Calculated properties

At the DFT-HSE06 level, ordered MgSe0.5Te0.5 (P3m1, #156) (4.5 GPa) shows a computed Eg (direct) of 2.863 eV.
At the MN15-L level, gamma′-TiCo3 ((111) biaxial strain, ε∥ = -3.6%, ε⊥ = 0) (remark: doubtful) shows a density of states within about 0.2 eV of the Fermi energy of 0.785 states/eV per atom, a Fermi-surface average of vF of 3.057 10⁵ m/s, a spin polarisation near the Fermi level of -87.67 % and a largest local magnetic moment (spin contribution) of 1.378 Bohr magnetons.
According to HSE06+D3(BJ), α-As2Se3 (-1% [001] uniaxial strain) has a V/N of 23.7 Å³/atom. Experiment gives unstrained As2Se3 (P21/c) a volume of 25.93 Å³/atom (diffraction).
At the DFT-r2SCAN level, InZn4Al2 (C2/m) shows a density of states within about 0.2 eV of the Fermi energy of 0.301 states/eV per atom.